Simulation summary

Ni in Fm-3m was studied in LDA (VWN), where its electronic density of states near the Fermi level (within about 0.2 eV) equals 1.678 states/eV per atom, its avg. Fermi velocity v_F equals 2.833 10⁵ m/s, its spin polarization ratio near the Fermi energy equals -79.28 % and its maximum atom-resolved spin moment equals 0.645 μ_B. Experiment gives it an ordered moment of 0.62 μB (for Ni, neutron scattering).

NbMoTe4 in P-6m2 was studied in GGA-PBEsol, where its electronic density of states near the Fermi level (within about 0.2 eV) equals 0.543 states/eV per atom.

Within GGA-PBEsol, Fe2ZrSi2 in I4/mmm is found to have an electronic density of states near the Fermi level (within about 0.2 eV) of 0.811 states/eV per atom.

Within GGA-PBE, RuCoNi in I4mm is found to have an electronic density of states near the Fermi level (within about 0.2 eV) of 1.410 states/eV per atom, an avg. Fermi velocity v_F of 3.017 10⁵ m/s, a spin polarization ratio near the Fermi energy of -3.85 % and a maximum atom-resolved spin moment of 0.930 μ_B.

Mo2Co2NiSi4 in P3m1 (-1.5% biaxial strain in the (0001) plane) was studied in GGA-PBE, where its electronic density of states near the Fermi level (within about 0.2 eV) equals 0.429 states/eV per atom.

Within WC, ZrW2MoN4 in P3m1 is found to have an electronic density of states near the Fermi level (within about 0.2 eV) of 0.372 states/eV per atom.

Within GGA-PBEsol, HfTiN2 in P4/mmm ((001) biaxial strain, ε = -1%) is found to have an electronic density of states near the Fermi level (within about 0.2 eV) of 0.392 states/eV per atom, an avg. Fermi velocity v_F of 7.514 10⁵ m/s, a strain energy of 4.736 meV per atom and a half-trace of the in-plane stress tensor (compression negative) of -7.200 GPa.

Within GGA-PBEsol, PtCu4 in Immm (biaxially strained by +2.4% in the (001) plane, cell otherwise fixed) is found to have an electronic density of states near the Fermi level (within about 0.2 eV) of 0.369 states/eV per atom, a strain energy of 16.57 meV per atom and a half-trace of the in-plane stress tensor (compression negative) of 8.509 GPa.

L12 Pt3In was studied in GGA-PBEsol, where its electronic density of states near the Fermi level (within about 0.2 eV) equals 0.734 states/eV per atom and its avg. Fermi velocity v_F equals 3.996 10⁵ m/s.

Li3Al in I4/mmm was studied in GGA-PBEsol, where its electronic density of states near the Fermi level (within about 0.2 eV) equals 0.398 states/eV per atom and its avg. Fermi velocity v_F equals 6.643 10⁵ m/s.

Within PBE+rVV10L, SnGe in Imm2 (+1% biaxial strain in the (001) plane, other dimensions held) is found to have an electronic density of states near the Fermi level (within about 0.2 eV) of 0.071 states/eV per atom.

Sc6FeTe2 in P-62m was studied in GGA-PBEsol, where its electronic density of states near the Fermi level (within about 0.2 eV) equals 1.077 states/eV per atom.

HfZr2N3 in P-3m1 was studied in optB88-vdW, where its electronic density of states near the Fermi level (within about 0.2 eV) equals 0.301 states/eV per atom.

NiAgIn in P3m1 ([1-100] axis strained uniaxially by -2%) was studied in rSCAN, where its electronic density of states near the Fermi level (within about 0.2 eV) equals 0.464 states/eV per atom.

TcN in Pm-3m (pressurized to 1.5 GPa) was studied in GGA-PBEsol, where its electronic density of states near the Fermi level (within about 0.2 eV) equals 0.634 states/eV per atom.

Within WC, BiTe in R-3m is found to have an electronic density of states near the Fermi level (within about 0.2 eV) of 0.670 states/eV per atom.

Sr2WO4 in I4/mmm (pressurized to 6 GPa) was studied in revPBE, where its electronic density of states near the Fermi level (within about 0.2 eV) equals 0.308 states/eV per atom.

Within GGA-PBEsol, Pr2CuO4 in I4/mmm ([100] axis strained uniaxially by -2%) (remark: doubtful: the cells may be in different spin or electronic states, so their differences needn't come from the stated change) is found to have an electronic density of states near the Fermi level (within about 0.2 eV) of 1.756 states/eV per atom.

Within SCAN, Ga2NP in P3m1 is found to have an electronic density of states near the Fermi level (within about 0.2 eV) of 0.071 states/eV per atom.

CdAs in P63/mmc was studied in GGA-PBE, where its electronic density of states near the Fermi level (within about 0.2 eV) equals 0.584 states/eV per atom, its avg. Fermi velocity v_F equals 6.604 10⁵ m/s and its energy relative to the Pbca phase equals 234.7 meV per atom.

Au3Sb2Sn in Cmmm was studied in GGA-PBE, where its electronic density of states near the Fermi level (within about 0.2 eV) equals 0.455 states/eV per atom.

TiRu in Pm-3m (same cell size and shape as TiCo) was studied in BLYP, where its electronic density of states near the Fermi level (within about 0.2 eV) equals 0.281 states/eV per atom and its avg. Fermi velocity v_F equals 7.019 10⁵ m/s.

MoP in P-6m2 (-0.8% uniaxial strain along [0001]) was studied in RPBE+SOC, where its electronic density of states near the Fermi level (within about 0.2 eV) equals 0.392 states/eV per atom and its avg. Fermi velocity v_F equals 6.161 10⁵ m/s.

Within TPSS, RuIr2Co in C2/m is found to have an electronic density of states near the Fermi level (within about 0.2 eV) of 1.116 states/eV per atom, an avg. Fermi velocity v_F of 4.246 10⁵ m/s, a spin polarization ratio near the Fermi energy of -8.20 % and a maximum atom-resolved spin moment of 1.283 μ_B.

Within r²SCAN+rVV10, HfTa2NbC4 in R3m is found to have an electronic density of states near the Fermi level (within about 0.2 eV) of 0.280 states/eV per atom.

Ba2TiPbO6 in P4/mmm was studied in GGA-PBE (remark: doubtful), where its electronic density of states near the Fermi level (within about 0.2 eV) equals 0.041 states/eV per atom.

rocksalt VC was studied in GGA-PBEsol, where its electronic density of states near the Fermi level (within about 0.2 eV) equals 0.550 states/eV per atom, its avg. Fermi velocity v_F equals 4.765 10⁵ m/s, its modulus of rigidity (Hill average) equals 229.1 GPa, its Hill Young's modulus E_H equals 558.5 GPa, its c11 equals 709.8 GPa and its c12 equals 142.3 GPa. Measurements on it find a shear modulus of 159 GPa and a Young's modulus of 430 GPa (polycrystal, ultrasonic).

Within DFT-LDA, SrNb2C2 in P2/m ((010) biaxial strain, ε = +1%) is found to have an electronic density of states near the Fermi level (within about 0.2 eV) of 0.592 states/eV per atom.

Within GGA-PBE, MnFeNi2 in Pmmm (-3.6% uniaxial strain along [001]) is found to have an electronic density of states near the Fermi level (within about 0.2 eV) of 1.013 states/eV per atom, a spin polarization ratio near the Fermi energy of -17.85 %, a maximum atom-resolved spin moment of 3.151 μ_B, a strain energy of 4.601 meV per atom and an applied uniaxial stress (σ > 0 for tension) of -2.849 GPa.

AuSbO2 in R-3m was studied in GGA-PBE (remark: doubtful), where its electronic density of states near the Fermi level (within about 0.2 eV) equals 0.061 states/eV per atom.

Within TPSS, W2GeSi3 in Cm is found to have an electronic density of states near the Fermi level (within about 0.2 eV) of 0.102 states/eV per atom.

Within GGA-PBE, Ti3Sn in Pm-3m ([001] axis strained uniaxially by -0.75%) is found to have an electronic density of states near the Fermi level (within about 0.2 eV) of 1.424 states/eV per atom, an avg. Fermi velocity v_F of 1.829 10⁵ m/s, a strain energy of 0.131 meV per atom and an applied uniaxial stress (σ > 0 for tension) of -0.215 GPa.